Computed values

Within LDA, orthorhombic boron trisulfide (B₂S₃) (Cmc2₁) (ε = +1% along [100], all other strain components zero) is found to have a calculated Eg (direct) of 1.754 eV.

trigonal SnPb₂SSe₂ (P3̄m1) was studied in BEEF-vdW (remark: without LO-TO splitting), where its highest Γ-point phonon frequency equals 193 cm-1.

Within r²SCAN, tetragonal AuTa₃ (P4/mmm) is found to have a B0 of 208 GPa.

tetragonal ordered In₀.₅Al₀.₅Si (P4/mmm) was studied in PBEsol, where its stiffness matrix element C13 equals 56.72 GPa, its stiffness matrix element C33 equals 55.70 GPa, its stiffness matrix element C44 equals 6.50 GPa, its Poisson's ratio (Voigt–Reuss–Hill average) equals 0.430, its longitudinal wave speed cL in a polycrystal equals 3.983 km/s and its aggregate shear-wave velocity VS equals 1.391 km/s.

MoAs (P4/nmm) was studied in HSE06, where its mean atomic volume equals 15.2 Å³ per atom.

Within PBEsol, tetragonal ZnRu₂W (P4/mmm) is found to have an E_form of -0.08 eV atom⁻¹.

Within r²SCAN, rhombohedral Cd₃S₂Se (R3m) is found to have a mean atomic volume of 26.5 Å³ per atom.

hexagonal VCsI₃ (P6₃/mmc) was studied in HSE06 (remark: not the ground state), where its mean atomic volume equals 41.6 Å³ per atom. In the lab, it shows a volume of 38.72 Å³/atom (diffraction).

PtSeTe (C2/m) was studied in r2SCAN+D3(BJ), where its shortest Pt–neighbor distance in the first coordination shell equals 2.522 Å and its longest center-to-vertex distance in the Pt coordination polyhedron equals 2.684 Å.

Within LDA+SOC, hexagonal PtZrGe (P6₃mc) is found to have a calculated band gap of 0.00 eV.

tetragonal PoAlGaS₄ (I4̄) was studied in r²SCAN, where its mean atomic volume equals 24.8 Å³ per atom.

hexagonal SrP (P6̄m2) was studied in LAK (remark: doubtful: it includes the strain energy of another functional's geometry), where its E_form equals -1.16 eV atom⁻¹.

tetragonal Pt₂Ta₅V (P4̄m2) was studied in LAK, where its total magnetic moment per atom equals 0.11 Bohr magnetons per atom.

trigonal ordered Ti₀.₈Zr₀.₂SSe (P3m1) was studied in HSE06+D3(BJ) (remark: doubtful: it includes the strain energy of another functional's geometry), where its E_form equals -1.46 eV atom⁻¹.

triclinic BiIrBa₂O₆ (P1̄) was studied in SevenNet-l3i5 (machine-learned potential) (remark: without LO-TO splitting), where its highest Γ-point phonon frequency equals 655 cm-1.

monoclinic ordered Cd₀.₂₅Hg₀.₂₅Zn₀.₅Te₀.₇₅Se₀.₂₅ (Cm) was studied in LDA (remark: doubtful: it includes the strain energy of another functional's geometry), where its mixing enthalpy with respect to Cm CdHgZn₂Te₄ and Cm CdHgZn₂Se₄ equals 8.457 meV/atom.

cubic NiRuHfSc (F4̄3m) was studied in r²SCAN, where its D_calc equals 9.828 g cm⁻³, its mean NN distance equals 2.760 Å, its lattice parameter along the a axis equals 6.374 Å and its mean bond length between the Ni site and its 8 nearest neighbours equals 2.760 Å.

Within r²SCAN, trigonal AlIn₂P₃ (P3̄m1) (biaxially strained by -1% in the (0001) plane) is found to have a mean atomic volume of 18.9 Å³ per atom.

Within PBEsol, LaCuP (P63/mmc) (on the lattice of LaRhP) (remark: doubtful: the average over energy may be far from the value at the Fermi level itself, and can even change the other way) is found to have a density of states N(E) averaged over approximately EF ± 0.2 eV of 0.829 states/eV per atom.

Within r2SCAN+D3(BJ), rhombohedral diantimony tritelluride (R3̄m) (strained +1.2% in shear between [112̄0] and [0001]) is found to have a calculated Eg (direct) of 0.302 eV.

Within r2SCAN+D4, rhombohedral ordered In₀.₆Ga₀.₂Al₀.₂Sb (R3m) (remark: doubtful: it includes the strain energy of another functional's geometry) is found to have an E_form of -0.20 eV atom⁻¹.

hexagonal GaNb₄SiN₂ (P6̄m2) was studied in MS2, where its calculated band gap equals 0.00 eV.

cubic ordered RbCl₀.₂₅Br₀.₇₅ (Pm3̄m) (-1.2% [110] uniaxial strain) was studied in BEEF-vdW, where its mean atomic volume equals 42.9 Å³ per atom.

Within LDA, cubic IrRbNaKH₆ (F4̄3m) (remark: doubtful: the cell is unstable against strain in DFT) is found to have a stiffness matrix element C11 of 82.44 GPa, a stiffness matrix element C12 of 9.00 GPa and a stiffness matrix element C44 of -35.14 GPa.

orthorhombic CuNi₂Mg₃ (Cmmm) was studied in r2SCAN+rVV10, where its calculated band gap equals 0.00 eV.

Within PBEsol, monoclinic Mg₆Te₅S (Pm) is found to have a mean atomic volume of 31.3 Å³ per atom.

Within HSE06, SnZrI4Cl2 (P-1) is found to have a B0 of 11 GPa.

rhombohedral HgLiSeI (R3m) was studied in PET-OMat-S (machine-learned potential), where its E_form equals -0.74 eV atom⁻¹.

Within PET-OMat-S (machine-learned potential), Heusler InPd₂Gd (biaxially strained by -1% in the (001) plane) is found to have a lowest ω_opt(Γ) (< 0 if imaginary) of 54.02 cm-1.

Within PET-OMat-S (machine-learned potential), tetragonal SnNi₂In (P4/mmm) (remark: without LO-TO splitting) is found to have a highest Γ-point phonon frequency of 185 cm-1.

Within PET-OMAD-S (machine-learned potential), tetragonal InCsS₂ (I4̄m2) is found to have a G_Hill of 18.41 GPa, an E_Hill of 46.89 GPa, a stiffness matrix element C11 of 72.98 GPa, a stiffness matrix element C12 of 9.09 GPa, a stiffness matrix element C13 of 22.53 GPa and a stiffness matrix element C33 of 56.25 GPa.

Within HSE06, tetragonal ordered NaIn₀.₅Ga₀.₅S₂ (I4̄) is found to have a mean atomic volume of 25.0 Å³ per atom.